DFT results

Within harmonic phonons in HSE06+D3 (as a correction to r2SCAN+rVV10's), GeCl (space group R-3m) (remark: relaxed again to a c axis 8% shorter than its try's) is found to have a lowest optical phonon at Γ (negative if imaginary) by HSE06 of 44 cm⁻¹, a mean phonon frequency by HSE06 of 180 cm⁻¹, a top of the phonon spectrum by HSE06 of 449 cm⁻¹ and a zero-point energy by HSE06 of 33.5 meV per atom.

YFe$_2$Ge$_2$ (yttrium iron germanide) (space group I4/mmm) was studied in revTPSS, where its volume equals 15.7 Å³/atom.

The (11-20) surface of Hg4Se3S (space group P3221) was studied in r2SCAN+rVV10, where its surface energy equals 0.36 J/m2.

Within HSE06 hybrid DFT, CaSiO$_3$ (space group I4$_1$/a) is found to have a volume of 11.0 Å³/atom. When CaSiO3 (P-1) is measured, the volume is 12.18 Å³/atom (diffraction).

CdGa5O8 (space group F-43m) was studied in r2SCAN meta-GGA, where its density equals 6.26 g/cm³, its energy above competing phases equals 127 meV/atom, its cohesive energy equals 4.54 eV/atom and its states at Fermi level equals 0.09 per eV per atom.

La$_2$Cu$_2$In intermetallic (space group P4/mbm) was studied in r2SCAN meta-GGA, where its magnetic moment equals 0.00 μB/atom.

Sc4Pt3Ga (space group Im-3m) was studied in r2SCAN meta-GGA, where its volume equals 17.9 Å³/atom.

Within r2SCAN's bands fitted to HSE06's (with spin-orbit coupling), stannite CuZn$_2$InS$_4$ is found to have a band gap of the bands used, in HSE06 with spin-orbit coupling of 2.04 eV.

Ni2In-type Co$_2$Ge was studied in r2SCAN+rVV10, where its density equals 9.27 g/cm³, its energy above competing phases equals 131 meV/atom, its cohesive energy equals 4.62 eV/atom and its states at Fermi level equals 0.62 per eV per atom. When it is measured, the density is 8.91 g/cm³ (hexagonal, theoretical).

The (20-1) face of Sr$_3$Zn$_2$Bi$_4$ intermetallic (space group C2/m) was studied in r2SCAN+rVV10, where its work function equals 2.73 eV.

Ba$_2$YAg$_5$S$_6$ (barium yttrium silver sulfide) (space group C2/m) was studied in HSE06 hybrid DFT, where its computed least direct gap equals 2.44 eV.

Within HSE06 hybrid DFT, KBaBP2O8 (space group Cc) is found to have a computed band gap of 7.20 eV.

Within r2SCAN meta-GGA, CsCu$_4$Se$_3$ (cesium copper selenide) (space group P4/mmm) is found to have a density of 6.14 g/cm³, an energy above competing phases of 20 meV/atom, a cohesive energy of 3.44 eV/atom and a states at Fermi level of 0.46 per eV per atom.

Within phonons alone in r2SCAN, at 300 K, ScHf$_3$N$_4$ (scandium hafnium nitride) (space group Pm-3m) is found to have a mean free path of electrons at 300 K in r2SCAN of 6.8 nm.

Within r2SCAN with the coupling to phonons, Ti$_4$Rh$_7$Ge$_6$ (titanium rhodium germanide) (space group Im-3m) is found to have a Sommerfeld coefficient γ in r2SCAN, with any correction for spin-orbit coupling of 16.77 mJ/(mol K²).

ZnZr$_6$N$_4$ (zinc zirconium nitride) (space group Cmcm) was studied in r2SCAN meta-GGA, where its formation energy equals -1.51 eV/atom.